DFT results

- Ag2Ga2Se3S (C2), nitrogen at an interstitial site (N_i): the study of a defect (r2SCAN, against HSE06's band edges) formation energy of the defect with the Fermi level at mid-gap, under growth conditions that favour it 3.43 eV, midgap interstitial formation energy E_form relative to the elemental phase 2.40 eV
- half-Heusler yttrium platinum antimonide: HSE06 hybrid DFT computed minimum direct energy gap 0.79 eV, computed band gap with SOC 0.57 eV [measured: band gap = 0.16 eV (high-temperature resistivity)]
- Na3PtIn3O8 (R-3m): r2SCAN meta-GGA V/N 13 Å3/atom
- CeRhAl (Pnma): r2SCAN meta-GGA (remark: the magnetic order is undecided) net spin moment 0.2 μ_B/atom
- Pd4CuIn (C2/m): r2SCAN meta-GGA V/N 15 Å3/atom
- InGeSe3 (R-3): HSE06+D3 formation energy from the elements -0.5 eV atom⁻¹
- Gd6FeSb2 (P-62m): r2SCAN meta-GGA E_form of the lowest-energy stoichiometric antisite pair 0.90 eV
- Li2FeScO4 (Imma): r2SCAN+U formation energy from the elements -2.6 eV atom⁻¹
- NaCd2InTe4 (I-42m): r2SCAN+rVV10 ρ 5.03 g/cc, signed distance to the hull of all other phases (positive above) 25 meV/atom, atomization energy per atom 2.64 eV atom⁻¹
- WMo (Cmmm), (1 3 1)-oriented surface: DFT (PBEsol) vacuum work function 4.3 eV
- La2Mn2O3Se2 (I4/mmm): r2SCAN meta-GGA shear modulus 45 GPa, modulus of elasticity in tension 114 GPa
- NaZnGe (Imm2): r2SCAN meta-GGA computed band gap 0.0 eV
- Zn15SnGe16O48 (R3): r2SCANh V/N 10 Å3/atom
- Ba3Al2N4 (Pnna): HSE06 hybrid DFT computed band gap 2.6 eV
- Ca6MnO7(OH) (I4mm): r2SCAN meta-GGA (remark: the magnetic order is undecided) largest site-resolved magnetic moment 3.23 μB, μ_0M 0.22 T, ferromagnetic stabilization energy relative to the lowest competing magnetic order 0.3 meV per magnetic atom
- Ta2V2C3 (C2/m): r2SCAN meta-GGA bulk elastic modulus 249 GPa
- pyrochlore Pb2Ta2O7 (Fd-3m): HSE06 hybrid DFT computed band gap 2.6 eV
- MgVSi2O6 (C2/c), neutral oxygen vacancy (Vac_O), in the oxygen-rich limit: r2SCAN+U formation energy 6.0 eV
- 4H-silicon carbide, cobalt dopant on a silicon site (Co_Si): r2SCAN, against HSE06's band edges depth of the donor charge transition level from the CBM 1.82 eV, acceptor level above the VBM 1.73 eV, distance of the deepest charge transition level from the closer band edge 1.42 eV
- MgVO2 (R-3m): HSE06 hybrid DFT computed minimum direct energy gap 3.46 eV, ρ 4.65 g/cc, signed distance to the hull of all other phases (positive above) -7 meV/atom
- MoNi4 (I4/m): r2SCAN meta-GGA bulk elastic modulus 249 GPa
- In3AlP4 (I-42m): r2SCAN meta-GGA ρ 4.23 g/cc, signed distance to the hull of all other phases (positive above) 3 meV/atom, atomization energy per atom 3.51 eV atom⁻¹
- AgCdAlTe3 (C2221): derived from a search for surface states (r2SCAN+rVV10) (remark: may differ on a face or cut of like energy) fraction of the bulk semilocal band gap retained at the surface 100 %
- Cu3AlS4 (I-42m), (2 1 3)-oriented surface: r2SCAN meta-GGA surface energy σ 0.6 J/m^2
- VFe64Si63 (Pm-3m): r2SCAN meta-GGA net spin moment 0.0 μ_B/atom
- CsAgCO3 (Ibca): r2SCAN meta-GGA shear modulus 10 GPa, modulus of elasticity in tension 27 GPa
- ThCu2Ge2 (I4/mmm), (1 0 3)-oriented surface: BEEF-vdW, on RPBE's structures adsorption energy ΔE_ads of OH calculated with the BEEF-vdW functional -1.41 eV, E_ads(Cl) from BEEF-vdW -1.88 eV, BEEF-vdW adsorption energy of Cl relative to that of OH -0.48 eV
- Sr2PtGe (Cmcm): r2SCAN+rVV10 net spin moment 0.0 μ_B/atom
- BeAl2SiN4 (I-42m), neutral nitrogen vacancy (V_N), in the nitrogen-rich limit: r2SCAN meta-GGA formation energy 5.9 eV
- Sc2SbTe (R-3m): r2SCAN+rVV10 formation energy from the elements -1.3 eV atom⁻¹
- TlBO3 (R-3c), (10-14)-oriented surface: band alignment in G0W0 (on r2SCAN's bands) E_vac − E_VBM (G0W0, lowest-energy surface) 8.23 eV, electron affinity χ of the lowest-energy surface from G_0W_0 5.63 eV
- Cu2SiSe3 (Imm2), (0 1 0)-oriented surface, slab: large: the study of adsorption in BEEF-vdW (on RPBE's structures) σ_BEEF-vdW(ΔE_ads(H)) 0.06 eV